{"compound": "C28H22N2Nd2O18", "space_group": "P-1", "method": "r²SCAN+rVV10", "remark": "4f levels left out", "pressure derivative of the band gap [meV/GPa]": -3.1, "calculated volume deformation potential of the band gap aV [eV]": 0.08, "calculated dE_g^dir/d ln V [eV]": -0.14, "bulk modulus under hydrostatic loading [GPa]": 25.7}
{"compound": "CoRe2O8·4H2O", "space_group": "P-1", "method": "r²SCAN+U+rVV10", "pressure derivative of the band gap [meV/GPa]": -105, "calculated volume deformation potential of the band gap aV [eV]": 2.02, "calculated dE_g^dir/d ln V [eV]": 2.03, "fractional change in magnetic moment per fractional change in volume": -0.02, "bulk modulus under hydrostatic loading [GPa]": 19.2}
{"compound": "BaYCuTe2Se", "space_group": "Cmcm", "method": "r²SCAN+rVV10", "pressure derivative of the band gap [meV/GPa]": -53.4, "calculated volume deformation potential of the band gap aV [eV]": 2.56, "calculated dE_g^dir/d ln V [eV]": 0.72, "bulk modulus under hydrostatic loading [GPa]": 47.9}
{"compound": "CrVO4-type indium phosphate", "method": "r2SCAN", "pressure derivative of the band gap [meV/GPa]": 54.9, "calculated volume deformation potential of the band gap aV [eV]": -5.18, "calculated dE_g^dir/d ln V [eV]": -5.97, "bulk modulus under hydrostatic loading [GPa]": 94.3, "expt.": "bulk modulus 97 GPa (powder, synchrotron XRD in a diamond anvil cell)"}